{"compound": "HfZr5N6", "space_group": "P-6m2", "system": "-1% biaxial strain in the (10-10) plane", "method": "PBEsol", "volume [Å³ per atom]": 11.6}
{"compound": "B2 MgTl", "space_group": "Pm-3m", "system": "+1.5% biaxial strain in the (001) plane", "method": "AM05", "volume [Å³ per atom]": 24.1, "lab value": "unstrained MgTl (Pm-3m): volume = 23.88 Å³/atom (diffraction)"}
{"compound": "CdS2SeZn2", "space_group": "#156", "method": "SevenNet-0 (machine-learned potential)", "volume [Å³ per atom]": 23.2}
{"compound": "YGe3", "space_group": "Cmcm", "system": "-3% biaxial strain in the (001) plane", "method": "PET-MAD-S 1.6 (machine-learned potential)", "volume [Å³ per atom]": 19.8}
{"compound": "O9Pb3Ru2Sn", "space_group": "#123", "system": "-1% equibiaxial strain in (100)", "method": "PBEsol", "volume [Å³ per atom]": 12.5}
{"compound": "BaCl2 (barium chloride)", "space_group": "#62", "method": "PBEsol+D3(BJ)", "volume [Å³ per atom]": 27.3, "lab value": "volume = 29.24 Å³/atom (diffraction)"}
{"compound": "BN2Sb", "space_group": "#187", "method": "rev-vdW-DF2", "volume [Å³ per atom]": 12.3}
{"compound": "TlAlF4 (thallium tetrafluoroaluminate)", "space_group": "#140", "system": "+1.5% equibiaxial strain in (110)", "method": "PET-OMat-S (machine-learned potential)", "volume [Å³ per atom]": 15.0, "lab value": "unstrained TlAlF4 (I4/mcm): volume = 14.11 Å³/atom (diffraction)"}